Computed values

monoclinic ordered BaTe$_{0.6}$S$_{0.2}$Se$_{0.2}$ (Cm, no. 8) | GGA-PBEsol | volume 38.3 Å³/atom
monoclinic ordered Mg$_{0.25}$Cd$_{0.25}$Hg$_{0.5}$Te (Pm, no. 6) | HSE | lowest optical phonon at the zone centre (negative if imaginary) 21.28 cm⁻¹
hexagonal HfAg$_{2}$ (P6/mmm, no. 191) | HSE | volume 18.6 Å³/atom
triclinic ordered BaTeSe$_{0.5}$S$_{0.5}$ (P1, no. 1) | HSE (remark: doubtful: the k-mesh, or the interpolation on it, may be too coarse) | calculated band gap 1.10 eV
hexagonal Cu$_{2}$Si (P-62m, no. 189), keeping the Pd$_{2}$Si lattice | AM05 | density of states within about 0.2 eV of the Fermi level 0.424 states/eV per atom
MgRhZn (P-62m) | BLYP | volume 17.1 Å³/atom
tetragonal CaZnO$_{2}$ (P-4m2, no. 115) | r2SCAN+rVV10 | formation energy -2.32 eV/atom
tetragonal AgZnVS$_{4}$ (I-4, no. 82) | GGA-PBEsol | formation energy -0.55 eV/atom
hexagonal YCo$_{3}$B$_{2}$ (P6/mmm, no. 191), P = 15 GPa | r²SCAN | change in volume -5.830 %
monoclinic CSe$_{2}$ (C2/c, no. 15) | rVV10 | lowest optical phonon at the zone centre (negative if imaginary) 41.10 cm⁻¹
orthorhombic ordered Ta$_{0.5}$Nb$_{0.5}$Bi (Pmm2, no. 25), biaxial ε$_{∥}$ = +1%, (010) plane | PET-MAD-S 1.6 (machine-learned potential) | volume 23.1 Å³/atom
cubic ordered HfAuIn$_{0.25}$Ga$_{0.75}$ (P-43m, no. 215) | HSE12 | calculated band gap 0.86 eV
orthorhombic Cs$_{2}$HgClBr$_{3}$ (Immm, no. 71) | mBEEF | formation energy -1.52 eV/atom
In2O3 (Pbcn), +1.5% uniaxial strain along [010] | GGA-PBEsol | volume 12.4 Å³/atom [expt.: unstrained In2O3 (R-3c): volume = 12.61 Å³/atom (diffraction)]
hexagonal ordered Ti$_{3}$In$_{0.5}$Ga$_{0.5}$ (P-6m2, no. 187), keeping the Ti$_{6}$InBi lattice | HSE | density of states within about 0.2 eV of the Fermi level 0.418 states/eV per atom
Ba2SrCl6 (P-62m), +3% shear strain between [1-100] and [0001] | B3LYP | calculated smallest direct gap 6.074 eV